Simulation summary

With r²SCAN, we obtain for Sn incorporated on the Bi sublattice (SnBi) (12-fold site) in Ba5Bi2O2 (space group P4/mmm) (substituted fraction x = 1/8) a lattice constant a of 5.387 angstrom, a lattice parameter c of 10.70 angstrom, an average distance from the dopant site to its 12 nearest neighbors of 3.948 angstrom and a volume change per atom of 0.015 %. Calculations on Pb incorporated on the Ir sublattice (Pb(Ir)) in A15 V3Ir (12.5% Pb substitution) with GGA-PBEsol yield a near-Fermi-level density of states (DOS, window half-width ≈ 0.4 eV) of 0.916 states/eV per atom. Calculations on Mg2Ge2SbAs2P (space group C2) with r²SCAN yield an incompressibility of 58 GPa. With LDA, we obtain for MnAuCuAl (space group F-43m) a largest single-site spin moment (m_max) of 3.336 μB, a magneto-crystalline anisotropy energy per atom (positive values indicate an easy axis) of 0.000 meV atom⁻¹, a MAE per unit volume (positive for easy-axis anisotropy) of 0.000 MJ/m³ and a M_orb for the most magnetic atomic species of 0.016 μB. Calculations on S incorporated on the As sublattice (SAs) (site 1 of 2) in Ga2Al2As3Sb (space group Cmm2) (substituted fraction x = 1/12) with HSE06 yield a calculated largest eigenvalue gap in the neighborhood of the Fermi level of 0.857 eV and a calculated energy separation between the highest filled and lowest empty states of 0.000 eV. Calculations on a (001) film of Ag8Cu (thickness ≈ 11 Å, indexed as {311} in the underlying cubic cell, Hg substituted for the outermost Ag) with r²SCAN yield a calculated band-gap energy of 0.00 eV. Experiment gives SrHgO2 (P3221) a volume of 20.14 Å³/atom (diffraction). With SG4, we obtain for SrHgO2 (space group R-3m) an atomic volume of 20.2 Å^3/atom. With GGA-PBEsol, we obtain for an Y2Cr2CSi2(100) slab (space group C2/m) (12.8 Å slab) a workfunction of 3.69 eV. Calculations on V5Cr (space group Cmmm) with GGA-PBEsol yield a frequency of the lowest Γ-point optical mode (negative values denote imaginary frequencies) of 168.0 cm-1. With GGA-PBEsol, we obtain for Zn incorporated on the As sublattice (ZnAs) (next to 6 Zr) in HfZr3Sb2As2 (space group P3m1) (substituted fraction x = 1/8) a substitution energy of 2.76 eV. Calculations on the (010) surface of Al2Si2O7 (space group C2/m) (8.1 Å film) with r²SCAN+D3(BJ) yield a VBM depth below vacuum of 7.86 eV. Calculations on V2IrTe6 (space group C2/m) with r²SCAN yield a calculated band-gap energy of 0.00 eV.